Calculated properties

cubic Sc3HgN (space group Pm-3m) by r²SCAN → volume 17.3 Å³/atom
HgGeF6 (space group P-1) by DD-r2SCANH with spin-orbit coupling → minimum direct energy gap less the fundamental gap with the dielectric-dependent hybrid DD-r²SCANH 0.00 eV
orthorhombic SiOS (space group P212121) by r2SCAN+D4 → calculated band-gap energy 4.83 eV
hexagonal lanthanum heptatantalate (LaTa7O19) (space group P-6c2) by r2SCAN with independent particles and HSE06's gap, where absorption reaches 1 per μm → optical absorption edge taken at α = 1 μm⁻¹ 4.99 eV
tetragonal Zn2SnGeN4 (space group I-42m), temperature: 300 by r2SCAN+rVV10 → LTC in the direction of easiest heat flow at 300 K from the phonon Boltzmann equation at the r2SCAN level 52.23 W/(m·K), isotope-pure κph at T = 300 K, averaged over directions (BTE, r2SCAN) 57.18 W/(m·K), four-phonon contribution to the total scattering rate of heat-carrying phonons at 300 K (BTE, r2SCAN) 3.9 %, cutoff MFP giving half of the total lattice thermal conductivity at 300 K by the BTE with the r2SCAN meta-GGA 275.6 nm, κ_lat along the a axis at 300 K from the phonon Boltzmann equation in r2SCAN 52.23 W/(m·K), lattice thermal cond. κ_latt ∥ b (T = 300 K, r2SCAN, Boltzmann eq.) 52.23 W/(m·K)
tetragonal TlBi (space group P4/mmm) by G0W0 from r2SCAN → inelastic lifetime τ of 2 eV electrons in the G0W0 approximation 11.9 fs, mean free path for inelastic scattering of 2 eV electrons at the G0W0 level 12.6 nm, mean free path for inelastic scattering of 5 eV electrons at the G0W0 level 2.1 nm, inelastic lifetime τ of 2 eV holes in the G0W0 approximation 4.9 fs, inelastic mean free path (IMFP) of 2 eV holes from G₀W₀ 4.5 nm
rhombohedral LuBi3O6 (space group R3) by HSEsol → net magnetization 0.00 μB per atom
CsAlSi7Te12 (space group P1) by GGA-PBEsol → volume 44.0 Å³/atom
hexagonal niobium nitride (NbN) (space group P-62m) by r²SCAN → enthalpy of formation -1.34 eV atom⁻¹; vs experimental value: NbN (phase not stated): formation enthalpy -56.2 kcal/mol (298 K)
KTaWSi4N8 (space group Pmm2) by HSE → calculated direct band gap 0.96 eV
rhombohedral Ge3Se2I2(0001) surface (space group R-3m) by r2SCAN+rVV10 → surface energy per unit area 0.13 J/m2
orthorhombic cobalt oxyhydroxide (CoO(OH)) (space group Pnma) by r2SCAN+rVV10 → bulk modulus B 147 GPa
CsMgAlP2 (space group Cccm) by HSE → calculated band-gap energy 2.28 eV
trigonal Ga2AlN3 (space group P3m1) by HSE → calculated band-gap energy 3.05 eV; vs experimental value: Ga2AlN3 (alloy, P63mc): band gap 4.09 eV (film, photoluminescence peak)
Hf6InSb (space group Pm-3), (111) surface by r²SCAN → surface energy per unit area 1.63 J/m2
hexagonal Zr2BAs (space group P63/mmc) by r²SCAN → net magnetization 0.00 μB per atom